First-principles data

| compound | space group | case | theory | remark | result | measured |
|---|---|---|---|---|---|---|
| CdPbTe2 | P3m1 | - | DFT (LDA) | - | atomic volume 38.4 Å³/atom | - |
| GeC3O8 | C2 | +4.5% (001) biaxial strain, out-of-plane dimension fixed | DFT (r2SCAN) | - | nearest-neighbor distance averaged over all atoms 1.400 Å; shortest center-to-vertex distance in the C coordination polyhedron 1.362 Å; maximum distance from C to its first-shell neighbors 1.532 Å | - |
| chromous fluoride | P21/c | under uniaxial strain of +0.75% in the [100] direction | SevenNet-0+D3(BJ) (machine-learned potential) | doubtful: it relaxed to a cell whose proportions differ from the given one's by over 8% | atomic volume 13.0 Å³/atom | unstrained CrF2 (P21/c): volume 12.96 Å³/atom (diffraction) |
| HgTe | P3221 | +2.25% biaxial strain in the (0001) plane | GW (G0W0 from PBE) | - | calculated band-gap energy 0.69 eV | unstrained HgTe (phase not stated): band gap 0.0 eV (zero-gap material) |
| ditantalum pentoxide | Cmmm | - | DFT (r2SCAN) | doubtful | electron effective mass 0.44 m₀ | - |
| ZrNbN2 | P4/mmm | +1.2% (001) biaxial strain | PW91 | - | atomic volume 11.7 Å³/atom | - |
| PtSnSe4 | P-3m1 | - | DFT (LDA) | doubtful: it includes the strain energy of another functional's geometry | heat of formation -0.36 eV per atom | - |
| ScInSe3 | I-4m2 | +1.5% biaxial strain in the (001) plane | PET-OMAD-S (machine-learned potential) | - | atomic volume 26.4 Å³/atom | - |
| δ-tantalum(III) nitride | - | - | DFT-PBE | - | DOS near EF (about ±0.2 eV) 0.420 states/eV per atom | - |
| Ru4AsP | P4mm | - | WC | - | DOS near EF (about ±0.2 eV) 1.123 states/eV per atom | - |
| MnCoPd3Ni3 | P-4m2 | +1% (001) biaxial strain, out-of-plane dimension fixed | PET-OMat-S (machine-learned potential) | - | strain energy 2.708 meV atom⁻¹; ⟨σ∥⟩ (tension positive) 3.272 GPa | - |
| copper monoxide | P42/mmc | - | WC | - | DOS near EF (about ±0.2 eV) 0.559 states/eV per atom; average electron speed at the Fermi level 2.958 10⁵ m/s | - |
| L12 scandium trialuminide | - | - | DFT-PBE | - | lowest zone-center optical phonon frequency (negative if imaginary) 230.5 cm-1 | - |
| LaSnPb2 | P4/mmm | - | DFT (r2SCAN) | - | atomic volume 29.4 Å³/atom | - |
| Ba2ZrSnO6 | I4/mmm | on the lattice of Pb2ZrSnO6 | DFT-PBEsol | - | nearest-neighbor distance averaged over all atoms 2.227 Å; ⟨d⟩ from the Ba site to its 4 NNs 2.909 Å | - |
| Ca3Ag3PAs2 | P-6 | - | r2SCAN+D3(BJ) | - | heat of formation -0.92 eV per atom | - |